When PbSb2O6-type CaO6Sb2 (space group P-31m) is calculated with SCAN, the volume is 13 Å³/atom. When CaO6Sb2 (P-31m) is measured, the volume is 13.27 Å³/atom (294 K, diffraction).
When a Tl substitutional on In in InRh3 (space group I4/mmm) (sublattice concentration 1/8) is calculated with DFT (r2SCAN), the substitution energy is 1.3 eV.
We ran hybrid DFT (HSE06) on a (110)-oriented surface of CoFe3Ni (space group P4mm) (slab thickness = 6.9 Å) and found that its density of states within about 0.2 eV of the Fermi level is 0.307 states/eV per atom, its spin polarisation near the Fermi level is -43.06 % and its largest spin moment on one atom is 3.330 μB.
When a neutral Y-site vacancy (site 2 of 2) in As5SY6 (space group C2/m) (36-atom host supercell, chemical potentials taken from the elemental phases) is calculated with DFT (PBEsol), the formation energy is 5.1 eV.
When a Pb substitutional on In in In2La2OSc2 (space group I4/mmm) (sublattice concentration 1/10) is calculated with r2SCAN-L, the density of states within about 0.4 eV of the Fermi level is 0.697 states/eV per atom.
When GdLiO2 (space group Pnma) is calculated with HLE17, the magnetic moment is 1.8 μB/atom.
We ran DFT (PBEsol) on a (010)-oriented surface of M-type GdO4Ta (space group C2/c) (slab thickness = 16.5 Å) and found that its surface energy is 1.4 J/m2.
When CrNiP (space group P-62m) is calculated with PBEsol+DMFT, the largest lasting moment of a d shell in the paramagnet is 2.357 μB and the largest instantaneous moment of a d shell is 2.948 μB.